DFT results

crystal	symmetry	method	remark	highest optical phonon frequency at Γ [1/cm]	lab value
cristobalite-type GeO2	No. 92	PBE	without LO-TO splitting	889	GeO2 (rutile-type, P42/mnm): highest zone-centre phonon 873 cm⁻¹ (300 K, micro-Raman spectroscopy)
CuAu-I-type MnNi	-	PBE	without LO-TO splitting	247	-
PbTi2HfO6	P4/mmm	SevenNet-0 (machine-learned potential)	without LO-TO splitting	762	-
orthorhombic NbV2RuO8	No. 65	SevenNet-0 (machine-learned potential)	without LO-TO splitting	652	-